First-principles data

HSE06 gives the (010) surface plane of Hg₅Se₃Te₂ (Imm2, no. 44) (11.1 Å slab) a calculated band gap of 0.9 eV.
r2SCAN gives Ti2NbMo5 (I4/mmm) a calculated band gap of 0.0 eV.
r2SCAN+SOC gives FeCo2Ga (Fm-3m) a calculated band gap of 0.0 eV. Experimentally, FeCo2Ga (Fm-3m) has a band gap of 0 eV (metallic, no gap).
HSE06 gives Hf₃Zr₂C₂N₃ (I4mm, no. 107) a calculated band gap of 0.0 eV.
HSE06 gives NaBaSr₃Ta₃O₁₂ (R-3m, no. 166) a calculated band gap of 4.6 eV.
LDA predicts that the (010) surface plane of Mg₂PtAg₃O₆ (C2/m, no. 12) (13.8 Å slab) has a calculated band gap of 0.0 eV.
vdW-DF-C09 gives the (100) surface plane of Pt₂ZnGa₂ (P4/mbm, no. 127) (6.9 Å slab) a calculated band gap of 0.0 eV.
GW (G₀W₀@r2SCAN) gives Mg₂MnI₄Br₂ (C2/m, no. 12) a calculated band gap of 4.9 eV.
r2SCAN gives the (0001) surface plane of Co₄Cu (R-3m, no. 166) (10.1 Å slab) a calculated band gap of 0.0 eV.
HISS gives the (010) surface plane of PbCdSn₂Te₄ (C2/m, no. 12) (11.1 Å slab) a calculated band gap of 0.7 eV.
r2SCAN gives Ge3Se4 (C2/m) a calculated band gap of 0.0 eV.
HSE06 predicts that the (100) surface of AgZn2GaS4 (I-42m) (13.7 Å film) has a calculated band gap of 2.3 eV.